Computed values

Q: What does r²SCAN give for Al2PAs (space group P-4m2, #115) (+1.2% [001] uniaxial strain)?
A: The volume is 22 Å³/atom.

Task: estimate the HSE result for Al (space group Pm-3n, #223).
Answer: volume 17 Å³/atom
As measured, Al (Fm-3m) has a volume of 16.60 Å³/atom (diffraction).

Task: estimate the HSE result for Ca2AuZn3 (space group R-3m, #166).
Answer: volume 21 Å³/atom

Q: What does r²SCAN give for Pb3S2Se (space group I4/mmm, #139) (under an applied pressure of 4 GPa)?
A: The volume is 26 Å³/atom.

Task: estimate the PET-OMAD-S (machine-learned potential) result for Ti2AuAgAl2 (space group P-6m2, #187).
Answer: volume 16 Å³/atom

Q: What does DFT-LDA give for B20 NiSi?
A: The volume is 11 Å³/atom.
In experiments on NiSi (Pnma), the volume is 12.10 Å³/atom (diffraction).

Task: estimate the OFR2 result for Cs3KAu2AsP (space group Pm).
Answer: volume 33 Å³/atom

Task: estimate the r²SCAN+D3(BJ)-ATM+SOC result for zircon-type LuVO4 (space group I4_1/amd, #141) (-1.2% [001] uniaxial strain).
Answer: volume 13 Å³/atom
In experiments on unstrained LuVO4 (I41/amd), the volume is 12.80 Å³/atom (298 K, diffraction).

Task: estimate the r²SCAN result for Mg2HgZn2O5 (space group R3m, #160).
Answer: volume 13 Å³/atom

Task: estimate the GGA-PBEsol result for TaW2MoN4 (space group Amm2).
Answer: volume 10 Å³/atom

Task: estimate the r²SCAN+rVV10 result for MgAg2SiTe4 (space group I-4, #82).
Answer: volume 31 Å³/atom

Q: What does GGA-PBEsol give for Rb2NaInI4 (space group P2/m, #10) (-1.5% equibiaxial strain in (100))?
A: The volume is 42 Å³/atom.

Q: What does CHGNet 0.3.0 (machine-learned potential) give for Tl3In2Cl2Br3 (space group Cm, #8) (-2.4% equibiaxial strain in (001))?
A: The volume is 36 Å³/atom.

Task: estimate the r²SCAN+SOC result for Sr3Al2SnGe (space group Imm2, #44).
Answer: volume 30 Å³/atom

Q: What does HISS give for Cs2GeCl5Br (space group I4mm, #107) (-0.8% [110] uniaxial strain)?
A: The volume is 32 Å³/atom.

Q: What does r²SCAN give for GaAl3P3Sb (space group Cm, #8) (-1% [010] uniaxial strain)?
A: The volume is 22 Å³/atom.

Q: What does r²SCAN give for RbK2ScCl6 (space group R-3, #148) (+1.5% [11-20] uniaxial strain)?
A: The volume is 32 Å³/atom.

Task: estimate the r²SCAN result for La3FeBi (space group R3m, #160) (+2% equibiaxial strain in (0001)).
Answer: volume 30 Å³/atom

Task: estimate the GGA-PBEsol result for TiN (space group P-62m).
Answer: volume 10 Å³/atom
As measured, TiN (Fm-3m) has a volume of 9.49 Å³/atom (diffraction).

Q: What does r²SCAN+D3(BJ) give for ZrPt2S2Se4 (space group P3m1, #156)?
A: The volume is 22 Å³/atom.

Task: estimate the WC result for K2MnF2Cl4 (space group I4/mmm, #139).
Answer: volume 23 Å³/atom

Q: What does MACE-MPA-0 (machine-learned potential) give for Sr2ZnO2Br2 (space group C2/m) (-1% biaxial strain in the (100) plane)?
A: The volume is 22 Å³/atom.

Q: What does HISS give for LuCu4In (space group F-43m, #216)?
A: The volume is 15 Å³/atom.

Task: estimate the r²SCAN+rVV10 result for PbFe2I6 (space group C2/m, #12).
Answer: volume 36 Å³/atom